Calculated properties

With PET-OMat-S (machine-learned potential), we obtain for zinc-blende GaAs [F-43m] an atomic volume of 23.8 A^3/atom. In the lab, it shows a volume of 22.59 Å³/atom (diffraction).

With PET-OMat-S (machine-learned potential), we obtain for ordered Ta0.5Nb0.5C [P-6] (under 5 GPa) an atomic volume of 12.1 A^3/atom.

With PBEsol, we obtain for CoNi5O6 [P-3m1] (+2.4% biaxial strain in the (0001) plane) an atomic volume of 8.9 A^3/atom.

With SevenNet-0 (machine-learned potential), we obtain for Zn2SnSiO6 [P21/c] an atomic volume of 9.9 A^3/atom.

With RPBE, we obtain for RbO4I [F-43m] an atomic volume of 27.8 A^3/atom. As measured, RbO4I (I41/a) has a volume of 19.04 Å³/atom (diffraction).

Calculations on bismuth cobaltate [P4mm] (under 6 GPa) with LDA yield an atomic volume of 10.5 A^3/atom.

With PBE+D3(BJ), we obtain for β-bismuth(I) iodide [C2/m] (+3.6% (100) biaxial strain) an atomic volume of 41.1 A^3/atom. Experimentally, unstrained BiI (C2/m) has a volume of 39.78 Å³/atom (diffraction).

With r2SCAN, we obtain for RuCu2Al3 [Fmm2] an atomic volume of 13.6 A^3/atom.

Calculations on GdCo9In4 [I4/mcm] with PBE+U yield an atomic volume of 15.4 A^3/atom.

Calculations on TiTaO4 [R-3m] with PBE yield an atomic volume of 10.1 A^3/atom.

Calculations on BaSrZr2O6 [P4/mmm] with PBEsol yield an atomic volume of 14.4 A^3/atom.

Calculations on ordered Si0.5Ge0.5 [P63mc] (-4.5% (0001) biaxial strain) with PBE yield an atomic volume of 20.3 A^3/atom.

Calculations on ThAu2Al2 [P4/nmm] (+1.5% (110) biaxial strain) with r2SCAN yield an atomic volume of 20.5 A^3/atom.

With PBE, we obtain for lanthanum silver oxysulfide [I-4m2] an atomic volume of 20.6 A^3/atom. When LaAgOS (P4/nmm) is measured, the volume is 18.53 Å³/atom (diffraction).

With PBE, we obtain for Cd6S3SeTe2 [P3m1] (+3% (0001) biaxial strain) an atomic volume of 31.0 A^3/atom.

With PET-OMat-S (machine-learned potential), we obtain for NbMoN2 [Pmm2] an atomic volume of 10.6 A^3/atom.

Calculations on Cd2MgS2Se [Imm2] with PBE (remark: doubtful: the cell isn't fully relaxed) yield an atomic volume of 26.6 A^3/atom.

With PET-OMAD-S (machine-learned potential), we obtain for Cs2TeSe2 [Cmc21] (+1.6% uniaxial strain along [010]) an atomic volume of 36.6 A^3/atom.

Calculations on HfV3O8 [Pm] with r2SCAN yield an atomic volume of 16.5 A^3/atom.

With PET-OMAD-S (machine-learned potential), we obtain for rock-salt hafnium monoboride an atomic volume of 13.8 A^3/atom.

With PBE, we obtain for Cu2PbP2Cl2 [Fmm2] an atomic volume of 23.5 A^3/atom.

Calculations on Pb3HfTi2O9 [Cmmm] (under 2 GPa) with LDA yield an atomic volume of 12.3 A^3/atom.

With PBE, we obtain for thallium gallium selenide [I222] an atomic volume of 27.6 A^3/atom. Experimentally, TlGaSe2 (I4/mcm) has a volume of 26.01 Å³/atom (diffraction).

Calculations on In2Ga2AlAs5 [Imm2] (+1.2% (001) biaxial strain) with PBEsol yield an atomic volume of 25.1 A^3/atom.

With WC, we obtain for diamond cubic elemental silicon [Fd-3m] (under 3 GPa) an atomic volume of 19.5 A^3/atom. Measurements on Si (Fd-3m) at ambient pressure find a volume of 20.02 Å³/atom (298 K, diffraction).

Calculations on PbSnSe2 [R-3m] (under 8 GPa) with PBEsol yield an atomic volume of 24.4 A^3/atom.

With CHGNet 0.3.0+D3(BJ) (machine-learned potential), we obtain for ordered In0.5Al0.5N [P3m1] (under uniaxial strain of -1.5% in the [0001] direction) an atomic volume of 13.0 A^3/atom.

Calculations on Cu2ZnHfSe4 [I-4] (-2% uniaxial strain along [001]) with PBEsol yield an atomic volume of 22.3 A^3/atom.

Calculations on ordered ZrGa1.5Al1.5 [I-4m2] (-0.8% (001) biaxial strain) with PBEsol yield an atomic volume of 16.6 A^3/atom.

Calculations on Ag3In3Bi2 [Pm] (under 1.5 GPa) with revTPSS (remark: doubtful: it relaxed to a cell whose proportions differ from the given one's by over 8%) yield an atomic volume of 22.8 A^3/atom.

With PBE+U, we obtain for CaLaV3O7 [P21] an atomic volume of 14.6 A^3/atom.

Calculations on ordered Zr0.5Ti0.5N [P4/mmm] with r2SCAN yield an atomic volume of 11.0 A^3/atom.